First-principles data

Li-Ag-Au compound LiAg40Au15 (P1) / r²SCAN / volume: 17.3 Å³/atom
As1 Hg1 S3 Tl1 (Cmce) / r²SCAN+rVV10 / volume: 25.1 Å³/atom; vs experiment: volume 25.02 Å³/atom (diffraction)
N4 O2 Zr9 (P-3c1), (10-13) facet / GGA-PBEsol / surface energy: 2.20 J/m2
Au2ZnAl (P4mm), (110) surface / r²SCAN / surface energy: 0.73 J/m2
double perovskite Ba2CaTeO6 / PBEsol, harmonic / lowest optical phonon at Γ (negative if imaginary) by PBEsol: -54 cm⁻¹ / highest phonon at Γ without the LO shift by PBEsol: 733 cm⁻¹ / lowest phonon among the waves that double the cell (negative if imaginary) by PBEsol: 61 cm⁻¹ / most imaginary phonon (negative, or 0 if there is none) by PBEsol: -54 cm⁻¹ / top of the phonon spectrum by PBEsol: 733 cm⁻¹; vs experiment: highest zone-centre phonon 748 cm⁻¹ (powder, Raman)
Zr7As4 (C2/m) / r²SCAN / shear modulus: 61 GPa / Young's modulus: 159 GPa
ordered SiSe0.25S0.75 (P-1) / r²SCAN+D4 / calculated band gap of a free layer: 1.60 eV
Cs3 H1 Se2 (P21/c) / r²SCAN+rVV10 / shear modulus: 6 GPa / Young's modulus: 16 GPa
AcAg (Pm-3m), (210) surface / r²SCAN / work function: 3.03 eV
As1 N1 Sr2 Zn1 (P4/mmm) / HSE / calculated band gap: 0.00 eV
BaAu2SiSe4 (I222) / r²SCANh / calculated band gap: 1.66 eV
Li24CrNb7O32 (Cm) / HSE / calculated band gap: 2.71 eV
Ca4 Na1 O25 Si5 Ta1 Ti4 (P1) / r²SCAN+U / shear modulus: 73 GPa / Young's modulus: 184 GPa
Tl2BaO2 (thallium barium oxide) (R-3m) / r²SCAN+U+rVV10 / bulk modulus: 38 GPa
LiCo4O8 (R-3m), (0001) surface / r²SCAN / surface energy: 0.27 J/m2
monoclinic chromium(III) bromide / r²SCAN+rVV10 / shear modulus: 13 GPa / Young's modulus: 32 GPa
Gd1 I1 Si1 (P-3m1) / r²SCAN+rVV10 / shear modulus: 16 GPa / Young's modulus: 42 GPa
SnGe7 (P-43m), (100) surface / r²SCAN / surface energy: 0.99 J/m2
Be4 Cd3 P16 Ru1 Sn8 (I-4) / r²SCAN / density: 4.50 g/cm³ / energy above competing phases: 104 meV/atom / cohesive energy: 3.46 eV/atom / states at Fermi level: 0.16 per eV per atom
Ca-In compound Ca8In3 (P-1) / r²SCAN+rVV10 / shear modulus: 20 GPa / Young's modulus: 49 GPa
CdZn2S3 (Cc) / a fit to the RPA's screening (on r²SCAN's bands) / inverse range of the screening: 1.27 Å⁻¹
MgZr5N6 (magnesium zirconium nitride) (C2/m), (10-1) facet / r²SCAN / surface energy: 1.53 J/m2
YTa44B90 (yttrium tantalum boride) (C2/m) / r²SCAN / calculated band gap: 0.00 eV
Au3 Ho1 N20 O56 (P-1) / HSE06+D3 (remark: 4f levels left out) / calculated band gap with spin-orbit coupling: 3.48 eV
Na2CuF4 (sodium copper fluoride) (P21/c), (11-1) facet / r²SCAN+U+rVV10 / surface energy: 0.51 J/m2
Bi7Ta3O18 (bismuth tantalum oxide) (P1), Na_i defect / the study of a defect (r²SCAN, against HSE06's band edges) / defect's formation energy in mid-gap, under the growth that favours it: 0.88 eV / interstitial's formation energy in mid-gap, from its element: -1.17 eV
Ag2 S1 Sn1 Te2 (Cc) / r²SCAN / energy of formation: -0.18 eV/atom
ordered Sc0.25Al0.75N (Amm2), Pd_Sc defect / the study of a defect (r²SCAN, against HSE06's band edges) / defect's formation energy in mid-gap, under the growth that favours it: 3.43 eV
B1 Sc4 Se3 (R-3m) / r²SCAN+rVV10 (remark: with most of the surface rearranged) / mean surface energy of the equilibrium shape: 0.778 J/m² / share of the equilibrium shape on its main form of face: 80 % / flatness of the equilibrium shape: 1 / elongation of the equilibrium shape: 1.28 / sphericity of the equilibrium shape: 0.84 / formation energy of a 5 nm particle: -1.347 eV per atom
Ta44MnB90 (tantalum manganese boride) (C2/m) / r²SCAN / density: 12.15 g/cm³ / energy above competing phases: 64 meV/atom / cohesive energy: 7.42 eV/atom / states at Fermi level: 0.30 per eV per atom
Cu2 Hg1 Se3 Sn1 Te1 (Cm) / HSE / calculated band gap: 0.26 eV
Zr3P (zirconium phosphide) (P42/n), (111) facet / GGA-PBEsol / work function: 3.67 eV